Computed values

orthorhombic Ga6PAs3Sb2 [Pmm2, No. 25]
functional: PBE
remark: doubtful: it includes the strain energy of another functional's geometry
formation energy: -0.2 eV per atom

monoclinic MoAs2 [C2/m, No. 12], C2/m before relaxation
functional: LAK
remark: doubtful: it includes the strain energy of another functional's geometry
formation energy: -0.1 eV per atom

tetragonal Sr2TiSnO6 [P4/mmm, No. 123]
functional: PBE
remark: doubtful: it includes the strain energy of another functional's geometry
formation energy: -2.6 eV per atom

monoclinic ordered Sn0.125Si0.875C [Cm, No. 8]
functional: PBEsol
formation energy: -0.1 eV per atom

tetragonal Pb4SnSe5 [I4/mmm, No. 139]
functional: PBEsol
formation energy: -0.6 eV per atom

GeS [F-43m]
functional: r2SCAN
remark: doubtful: it includes the strain energy of another functional's geometry
formation energy: 0.2 eV per atom
experiment: GeS (orthorhombic, Pnma): formation enthalpy -69 kJ/mol

tetragonal BaCoSnTe4 [I-4, No. 82]
functional: PBEsol
remark: doubtful: it includes the strain energy of another functional's geometry
formation energy: -0.4 eV per atom

hexagonal ordered Cd0.8Hg0.2S [P63mc, No. 186]
functional: PBE+D3
remark: doubtful: it includes the strain energy of another functional's geometry
formation energy: -0.6 eV per atom

Ba2AsTaO6 [P4/mmm]
functional: LAK
remark: doubtful: it includes the strain energy of another functional's geometry
formation energy: -2.7 eV per atom

cubic CsGeI3
functional: SevenNet-0+D3(BJ) (machine-learned potential)
formation energy: -1.2 eV per atom

tetragonal Ba2TiTaO6 [P4/mmm, No. 123]
functional: r2SCAN
remark: doubtful: it includes the strain energy of another functional's geometry
formation energy: -3.3 eV per atom

3C-SiC
functional: r2SCAN+D3(BJ)
formation energy: -0.4 eV per atom
experiment: formation enthalpy -65.3 kJ/mol (cubic, beta, 298.15 K)

tetragonal BaPbSn2O6 [P4/mmm, No. 123]
functional: optB88-vdW
remark: doubtful: it includes the strain energy of another functional's geometry
formation energy: -2.0 eV per atom

cubic NiSi [Fm-3m, No. 225]
functional: PBE
remark: doubtful: it includes the strain energy of another functional's geometry
formation energy: 0.0 eV per atom
experiment: NiSi (Pnma): formation enthalpy -86.3 kJ/mol

monoclinic WMo2VSe8 [Pm, No. 6]
functional: r2SCAN+rVV10
remark: doubtful: it includes the strain energy of another functional's geometry
formation energy: -0.6 eV per atom

rhombohedral Ba2HgAl2O6 [R-3m, No. 166]
functional: MACE-MPA-0 (machine-learned potential)
formation energy: -2.3 eV per atom